{"compound": "wurtzite GaSb", "space_group": "P63mc, #186", "system": "-1.5% uniaxial strain along [0001], other dimensions held", "method": "PBE", "average nearest-neighbour interatomic distance [Å]": 2.674, "minimum first-shell distance around Ga [Å]": 2.674, "longest Ga–neighbour distance in the first coordination sphere [Å]": 2.678}
{"compound": "spinel CdGa2O4", "system": "-1% biaxial strain in the (001) plane", "method": "PBEsol", "density [g/cc]": 6.554, "average nearest-neighbour interatomic distance [Å]": 2.023, "minimum first-shell distance around Ga [Å]": 2.005, "longest Ga–neighbour distance in the first coordination sphere [Å]": 2.028, "strain perpendicular to the (001) plane [%]": 1.538, "lab value": "unstrained CdGa2O4 (spinel, Fd-3m): density = 6.62 g/cm³ (X-ray density)"}
{"compound": "NaNiFeAs2", "space_group": "I-4m2", "method": "PET-OMat-S (machine-learned potential)", "remark": "without LO-TO splitting", "ω_max(Γ) [cm^-1]": 307}
{"compound": "GaAl2N3", "space_group": "Cm, #8", "system": "+2.4% biaxial strain in the (001) plane", "method": "PBE", "hole eff. mass (directional harmonic avg.) [m0]": 0.633, "strain energy [meV/atom]": 13.84, "average in-plane stress (σxx + σyy)/2 (tensile > 0) [GPa]": 8.143}
{"compound": "ordered Sn0.5Ge0.5Sc2Te4", "space_group": "C222, #21", "system": "+1% biaxial strain in the (001) plane", "method": "PBE", "lattice constant a [Å]": 8.529, "unit cell dimension b [Å]": 11.99, "unit-cell edge length c [Å]": 8.390, "density [g/cc]": 5.389, "average nearest-neighbour interatomic distance [Å]": 2.919, "minimum first-shell distance around Ge [Å]": 2.912}
{"compound": "Sc2Ge2S5", "space_group": "P-3m1", "method": "rev-vdW-DF2", "volume [Å³/atom]": 20.7}
{"compound": "NbRuCoAl", "space_group": "P4mm", "system": "+2% uniaxial strain along [001], other dimensions held", "method": "PBEsol", "remark": "doubtful: differences from other cells or methods may come from unequal k-meshes, smearings or other settings; without LO-TO splitting", "ω_max(Γ) [cm^-1]": 358}
{"compound": "Pb2CGe", "space_group": "Pmn21, #31", "method": "PBEsol+D3", "remark": "doubtful: it includes the strain energy of another functional's geometry", "ΔHf [eV/atom]": 0.95}
{"compound": "Hf3SiO8", "space_group": "Immm, #71", "system": "-1.6% uniaxial strain along [010]", "method": "HSE06@PBE", "calculated smallest direct gap [eV]": 4.602}
{"compound": "K4ZnP2", "space_group": "R-3m, #166", "method": "PBE", "remark": "doubtful", "hole eff. mass (directional harmonic avg.) [m0]": 2.516}
{"compound": "ordered WSnS2.5Se1.5", "space_group": "Cm, #8", "method": "LDA", "ΔHf [eV/atom]": -0.50}
{"compound": "Ga2NP", "space_group": "R-3m", "method": "PBEsol", "ΔHf [eV/atom]": 0.08}
{"compound": "AlB2-type TiB2", "method": "MS2", "remark": "doubtful: it includes the strain energy of another functional's geometry", "ΔHf [eV/atom]": -1.06, "lab value": "formation enthalpy = -77.4 kcal/mol (298 K, oxygen bomb calorimetry)"}
{"compound": "KBeSb", "space_group": "P63mc, #186", "method": "r2SCAN+rVV10", "remark": "doubtful: it includes the strain energy of another functional's geometry", "ΔHf [eV/atom]": -0.22}
{"compound": "Li8GeO6", "space_group": "P63cm", "system": "-0.5% uniaxial strain along [1-100]", "method": "HSE06@PBE", "calculated E_gap [eV]": 5.41}
{"compound": "TiWGe", "space_group": "P-62m, #189", "system": "at 3 GPa", "method": "r2SCAN", "calculated E_gap [eV]": 0.00}
{"compound": "ZrSi", "space_group": "Cmmm", "method": "PBEsol", "remark": "without LO-TO splitting", "ω_max(Γ) [cm^-1]": 329}
{"compound": "In2GaAs3", "space_group": "P3m1, #156", "system": "on the lattice of In2GaSb3", "method": "r2SCAN", "isotropic shear modulus μ (Hill approximation) [GPa]": 22.40, "Young's modulus E in the Hill approximation [GPa]": 45.86, "single-crystal elastic constant C11 [GPa]": 47.64, "single-crystal elastic constant C12 [GPa]": 2.83, "single-crystal elastic constant C13 [GPa]": -1.55, "single-crystal elastic constant C33 [GPa]": 49.72}
{"compound": "ZrMo2O8", "space_group": "C2/c", "system": "+3% biaxial strain in the (010) plane, other dimensions held", "method": "vdW-DF-cx", "strain energy [meV/atom]": 19.41, "average in-plane stress (σxx + σyy)/2 (tensile > 0) [GPa]": 7.553}
{"compound": "Zr10Al6O", "space_group": "P-31m, #162", "system": "-3.6% biaxial strain in the (11-20) plane, other dimensions held", "method": "PBE", "remark": "doubtful", "strain energy [meV/atom]": 41.76}
{"compound": "ordered Hg0.25Zn0.75Se", "space_group": "P3m1, #156", "method": "r2SCAN", "isotropic shear modulus μ (Hill approximation) [GPa]": 23.93, "Young's modulus E in the Hill approximation [GPa]": 63.30, "single-crystal elastic constant C11 [GPa]": 89.75, "single-crystal elastic constant C12 [GPa]": 44.35, "single-crystal elastic constant C13 [GPa]": 37.62}
{"compound": "t-HfO2", "system": "-3.6% biaxial strain in the (100) plane, other dimensions held", "method": "PBEsol", "remark": "without LO-TO splitting", "ω_max(Γ) [cm^-1]": 740, "lab value": "unstrained HfO2 (monoclinic, P21/c): highest zone-centre phonon = 774 cm⁻¹ (highest Raman-active mode, Raman spectroscopy)"}
{"compound": "In2NiAg2Cu7", "space_group": "Pmm2, #25", "method": "LDA", "volume [Å³/atom]": 13.2}
{"compound": "CsCl-type CsBr", "space_group": "Pm-3m, #221", "system": "+2.4% biaxial strain in the (110) plane, other dimensions held", "method": "GLLB-SC", "calculated smallest direct gap [eV]": 8.155, "lab value": "unstrained CsBr (Pm-3m): band gap = 7.3 eV"}
{"compound": "ordered CuIn0.5Ga0.5O2", "space_group": "P-6m2, #187", "system": "+1.5% uniaxial strain along [0001], other dimensions held", "method": "r2SCAN+D4", "strain energy [meV/atom]": 3.643, "tension-positive uniaxial stress [GPa]": 6.313}
{"compound": "ordered GeS0.25Se0.25Te0.5", "space_group": "C2/m, #12", "method": "LAK", "remark": "doubtful: it includes the strain energy of another functional's geometry", "ΔHf [eV/atom]": 0.15}
{"compound": "Pb4SnTe5", "space_group": "C2/m, #12", "method": "PW91", "remark": "doubtful", "hole eff. mass (directional harmonic avg.) [m0]": 0.087}
{"compound": "Ta3C2", "space_group": "R3m, #160", "method": "PBE", "lowest Γ-point phonon frequency excluding acoustic modes (imaginary reported as negative) [cm^-1]": 91.44}
{"compound": "BaTiS3", "space_group": "Amm2, #38", "method": "PBE", "volume [Å³/atom]": 23.0, "lab value": "BaTiS3 (P63/mmc): volume = 22.92 Å³/atom (diffraction)"}
{"compound": "w-BN", "system": "+2% uniaxial strain along [0001]", "method": "vdW-DF-cx", "volume [Å³/atom]": 6.1, "lab value": "unstrained BN (F-43m): volume = 5.91 Å³/atom (diffraction)"}
{"compound": "cubic LaAlO3", "space_group": "Pm-3m, #221", "system": "-1% biaxial strain in the (111) plane", "method": "PBE", "volume [Å³/atom]": 11.0, "lab value": "unstrained LaAlO3 (Pm-3m): volume = 11.11 Å³/atom (diffraction)"}
{"compound": "Pb2ZrSnO6", "space_group": "P4/mmm, #123", "method": "LDA", "calculated smallest direct gap [eV]": 2.388}